Formula & Symmetry & Theory & Result & measured \\
\hline
TcZr₆Te₂ & P6̄2m, #189 & r²SCAN & density 7.63 g/cm³; energy above competing phases 11 meV/atom; cohesive energy 5.58 eV/atom; states at Fermi level 1.01 per eV per atom & - \\
Al₄Cu₂ScLi & I4/mmm, #139 & r2SCAN, from the Fermi surface & mean plasma frequency 5.19 eV & - \\
ScTi2S4Cl3 & P-3 & r2SCAN+D4 & computed Kane energy of the transition across the least direct gap 0.00 eV & - \\
MoTe₃SeI & P1̄, #2 & rev-vdW-DF2 & density 5.94 g/cm³ & - \\
PaPS & Pca2₁, #29 & r²SCAN & net moment 0.00 μB per atom & - \\
CoLiTe₂ & P3̄m1, #164 & linear response in PBEsol & electron-phonon coupling λ 0.24 & - \\
Ruddlesden–Popper Sn₂Ba₃O₇ & - & r²SCAN & volume 15.5 Å³ per atom & - \\
TiBiBO₅ & P2₁/c, #14 & HSE06, on the structure from r2SCAN, of the electrons alone, at long wavelengths & birefringence in HSE06 0.129; refractive index in HSE06 2.210 & - \\
Na2Li4Br3Cl3 & P1 & r²SCAN & static permittivity 5.0 & - \\
Bi₂HgAu₃ & P6̄m2, #187 & r²SCAN & volume 25.2 Å³ per atom & - \\
KRh2P2 & I4/mmm & r²SCAN & resistivity at 300 K of a square wire 8 nm wide in r2SCAN 27.0 μΩ cm & - \\
Ga₅Pd₃Si & Imm2, #44 & r²SCAN & width of the hyperbolic range of photon energy 0.00 eV; chroma C* 8; lightness L* 81; redness a* 7; yellowness b* 4; least plasma energy over polarisations 5.05 eV & - \\
Sr2SnO4 & Cmce & r²SCAN & energy of formation -2.64 eV per atom & - \\
SnIn₂Na & P4/mmm, #123 & isotropic Eliashberg theory in PBEsol & superconducting temperature by isotropic Eliashberg theory 2.2 K & - \\
KNaTiO3 & I4mm & r²SCAN & largest coupling of a longitudinal thickness vibration 2.2 %; largest longitudinal piezoelectric strain coefficient 14.7 pC/N; largest longitudinal piezoelectric stress coefficient 0.46 C/m²; largest transverse coefficient e31,f of a clamped film 0.91 C/m²; largest longitudinal piezoelectric voltage coefficient 74.2 mV m/N; largest harvesting figure e31,f²/ε 3.2 GPa & - \\
B2 CsI & - & r2SCAN+rVV10 & density-of-states mass of the electrons 0.96 mₑ; electron mass in the lightest direction 0.55 mₑ; electron mass in the heaviest direction 0.55 mₑ; electrons' distance to the next band at their edge 0.00 eV; density-of-states mass of the holes 3.67 mₑ; hole mass in the lightest direction 1.16 mₑ & electron mass = 0.96 m_e (CsCl type, polaron mass) \\
RuBe3 & P63/mmc & r²SCAN & lowest optical vibration at Γ 141 cm⁻¹; highest vibration at Γ, without the longitudinal shift 614 cm⁻¹ & - \\
AgCs₂SbBr₆ & P3̄m1, #164 & DD-r2SCANH with spin-orbit coupling & computed band gap 3.80 eV & AgCs2SbBr6 (double perovskite, Fm-3m): band gap = 1.64 eV (indirect) \\
MgLi₂SiTe₄ & I4̄2m, #121 & HSE & computed least direct gap 2.30 eV; computed band gap with spin-orbit coupling 2.02 eV & - \\
RhPb & P63/mmc & linear response in PBEsol & electron-phonon coupling λ 0.30 & - \\
MgPb₂F₆ & Aea2, #41 & r²SCAN & energy of formation -2.99 eV per atom & - \\
IrPS & P213 & HSE & volume 14.9 Å³ per atom & - \\
Ga₃Re & P6₃/m, #176 & GGA-PBE & density 8.34 g/cm³; energy above competing phases 275 meV/atom; cohesive energy 3.76 eV/atom; states at Fermi level 0.40 per eV per atom & - \\
RhMoB & Pnma, #62 & r²SCAN & energy of formation -0.33 eV per atom & - \\
Be₂Pd₃Sr & P6/mmm, #191 & r²SCAN & density 7.50 g/cm³; cohesive energy 4.22 eV/atom; states at Fermi level 0.289 per eV per atom & - \\
TiCa₂O₄ & Pmc2₁, #26 & r2SCAN, averaged at 300 K & mean hole mass 7.21 mₑ & - \\
Ni₂Co₃La & P6/mmm, #191 & r²SCAN & root-mean-square Fermi velocity 3.32 10⁵ m/s; excess of the majority spin's squared plasma frequency over the minority's 3.7 eV² & - \\
TaLaSiO₆ & P312, #149 & r²SCAN & net moment 0.00 μB per atom & - \\
WZ InP & - & HSE06+D3 & volume 24.8 Å³ per atom & InP (F-43m): volume = 25.41 Å³/atom (diffraction) \\
LaAsTe & P2₁/m, #11 & r2SCAN+D4 & density 6.55 g/cm³; energy above competing phases 38 meV/atom; states at Fermi level 0.16 per eV per atom & - \\
NbCsB₂O₆ & Cm, #8 & r²SCAN & net moment 0.00 μB per atom & - \\
ThCl & P4/nmm, #129 & r²SCAN & largest atomic moment 0.05 μB; magnetisation 0.02 T; size of the spin polarisation at Fermi level 23 % & - \\